r2SCAN gives La-site Lu in La2Zn3Al6 (P31m, trigonal) (1 in 6) a substitution energy of 0.8 eV.
B3PW91 gives Sr3Sc2Cu2O5Se2 (I4/mmm, tetragonal) a calculated width of the largest electronic gap close to EF of 3.093 eV and a calculated HOMO-LUMO gap of 3.093 eV. Experiment gives it a band gap of 2.9 eV.
HISS+SOC gives the Bi2O2Se(100) surface (C2/c, monoclinic) (8.3 Å film) a calculated direct gap Eg,dir of 2.452 eV.
PBEsol predicts that HfTaSi (P4/mbm, tetragonal) has an elastic modulus C33 of 314.5 GPa, an elastic modulus C44 of 152.6 GPa, a highest Γ-point phonon frequency of the simulation cell of 410.4 1/cm, a Poisson's ratio from the Hill-averaged bulk and shear moduli of 0.223, a longitudinal wave speed cL in a polycrystal of 5.238 km s⁻¹ and a polycrystalline shear wave velocity of 3.129 km s⁻¹.
r2SCAN gives the MgCd2Zn3S6(10-10) surface (P31m, trigonal) (17.6 Å film) a surface energy of 0.4 J m⁻².
r2SCAN predicts that the Ni2Se3(10-11) surface (R-3c, rhombohedral) (7.5 Å film) has a surface energy of 0.7 J m⁻².
r2SCAN predicts that a neutral Sb-on-Pd antisite (6-fold site) in BaPd6Sb4 (P-6m2, hexagonal) (33-atom cell) (remark: doubtful: the result may have an error that comes from the set-up or the analysis) has a mean outward displacement of first-shell atoms from the defect site of 0.278 angstrom.
PBEsol predicts that Ni6CuIn5 (P-6m2, hexagonal) has a mean density of states in a window of roughly ±0.4 eV centred on EF of 0.582 states/eV per atom.
PBEsol gives a neutral vanadium-on-Ti antisite in TiV2Ru (F-43m, cubic) (32-atom cell) a mean density of states in a window of roughly ±0.4 eV centred on EF of 1.093 states/eV per atom.
HSE06 gives the WCr4(110) surface (I4/m, tetragonal) (9.2 Å film) a calculated band-gap energy of 0.0 eV.
optB88-vdW gives As-site Ge in InB2P2As (P3m1, trigonal) (1 in 4) (remark: doubtful: it includes the strain energy of another functional's geometry) a substitution energy of -0.1 eV.
PBEsol gives the (110) surface of BaCuBi (I41md) (6.6 Å film) an E_vac − E_CBM of 3.0 eV.
r2SCAN predicts that Zr2N2O (C2/m, monoclinic) has a cell volume per atom of 14 Å^3/atom.
HSE06 gives Ni substituting for Fe in CaRuFeSi2 (I-4m2) (1 in 5) a mean density of states in a window of roughly ±0.4 eV centred on EF of 0.273 states/eV per atom, a spin polarization ratio near the Fermi energy of 8.36 %, a total spin magnetic moment of the cell of 9.945 Bohr magnetons and a largest local magnetic moment (spin contribution) of 2.930 Bohr magnetons.
PBEsol gives the neutral Ir vacancy (site 3 of 3) in La4Ir3Cu (Pmm2, orthorhombic) (32-atom cell) a mean density of states in a window of roughly ±0.4 eV centred on EF of 0.609 states/eV per atom.
PBEsol predicts that LiAgAl2S4 (I-4) has an enthalpy of formation of -1.0 eV per atom.
PBEsol predicts that Mo-site Mn in MoRh4 (C2/m, monoclinic) (1 in 6) has a mean density of states in a window of roughly ±0.4 eV centred on EF of 1.110 states/eV per atom, a spin polarization ratio near the Fermi energy of 0.76 %, a total spin magnetic moment of the cell of 3.101 Bohr magnetons and a largest local magnetic moment (spin contribution) of 3.073 Bohr magnetons.
LDA predicts that the neutral O vacancy (next to 1 Mg and 3 Zn) in ordered Mg0.5Zn0.5O (P-421m, tetragonal) (32-atom cell, from the pure elements) (remark: doubtful: it includes the strain energy of another functional's geometry) has a ΔEf of 4.7 eV.
PBEsol gives a neutral Al-on-Sb antisite (8-fold site) in Nb2AlSb3 (P-4m2) (24-atom cell, from the pure elements) a ΔEf of 0.0 eV.
r2SCAN predicts that the Y3ScC2Se2(11-20) surface (P3m1, trigonal) (7.3 Å film) has a surface energy of 1.3 J m⁻².
HSE06 gives Co3Si (Cmcm, orthorhombic) (remark: doubtful: the cells may be in different spin or electronic states, so their differences needn't come from the stated change) a mean density of states in a window of roughly ±0.2 eV centred on EF of 0.382 states/eV per atom, a spin polarization ratio near the Fermi energy of -25.60 % and a largest local magnetic moment (spin contribution) of 2.080 Bohr magnetons.
N12 gives the Nb2Cu(100) surface (P4/nmm, tetragonal) (8.1 Å film) a mean density of states in a window of roughly ±0.2 eV centred on EF of 0.824 states/eV per atom.
HSE06 predicts that a neutral Co-on-Hf antisite in HfZrCoSi2 (C2/m, monoclinic) (30-atom cell) has a spin polarization ratio near the Fermi energy of 0.18 %, a total spin magnetic moment of the cell of 7.946 Bohr magnetons and a largest local magnetic moment (spin contribution) of 1.930 Bohr magnetons.
r2SCAN gives a neutral Ga-on-Mg antisite in MgZrGa6 (P4/mmm, tetragonal) (32-atom cell, from the pure elements) a ΔEf of 0.9 eV.